| Crystal | Space group | System | measured | Functional | Remark | Result |
|---|---|---|---|---|---|---|
| trigonal K3Ta2PbO9 | P-3m1, No. 164 | neutral missing O atom (next to 1 Pb and 1 Ta), supercell of 30 atoms | - | r2SCAN | - | mean outward displacement of first-shell atoms from the defect site 0.244 angstrom; maximum host-atom displacement Δr_max 0.275 angstrom |
| trigonal Sn3Ge8Si | P3m1, No. 156 | As substitutional on Si, 1 in every 4 substituted | - | HSE06 | doubtful: it includes the strain energy of another functional's geometry | substitutional energy 0.14 eV |
| tetragonal TaP | I4_1md, No. 109 | neutral interstitial Ta, supercell size: 36 atoms, chemical potential limit: Ta-rich | - | HSE06 | doubtful: it includes the strain energy of another functional's geometry | formation energy E_f 6.96 eV |
| tetragonal LiBr | P4_2/mnm, No. 136 | Te substitutional on Br, 1 in every 16 substituted | - | r2SCAN | - | net spin magnetic moment per cell 0.999 Bohr magnetons; maximum local spin moment 0.460 Bohr magnetons |
| orthorhombic WMo2Si6(001) surface | Fmmm, No. 69 | slab thickness = 13.6 Å | - | PBEsol | - | average DOS within approximately ±0.2 eV of the Fermi level 0.369 states/eV per atom |
| tetragonal Sr2Sc2Bi2S | I4/mmm, No. 139 | - | - | r2SCAN | - | lattice parameter a 4.914 angstrom; c 17.09 angstrom |
| tetragonal Hf3NbCN2(100) surface | I4mm, No. 107 | slab thickness = 4.5 Å | - | r2SCAN+SOC | - | E_vac − EF 2.88 eV |
| trigonal AuCu2Sn3 | P-3m1, No. 164 | neutral interstitial Au, supercell of 36 atoms | - | r2SCAN | - | maximum host-atom displacement Δr_max 0.380 angstrom |
| tetragonal YAgIn5 | P4/mmm, No. 123 | - | - | PBEsol | - | enthalpy of formation -0.26 eV per atom |
| WC-type HfS(11-20) surface | - | slab thickness = 10.1 Å | - | LDA | - | average DOS within approximately ±0.2 eV of the Fermi level 0.782 states/eV per atom |
| TaNbMo2S8 | Pmm2 | Bi substituting for Nb, 1 in 4 | - | LDA | doubtful: it includes the strain energy of another functional's geometry | substitutional energy 4.79 eV |
| triclinic Mo2S3Se | P1, No. 1 | - | Mo2S3Se (alloy, P63/mmc): optical gap 1.79 eV (1 layer, photoluminescence) | r2SCAN0 | - | theoretical band-gap energy 2.23 eV |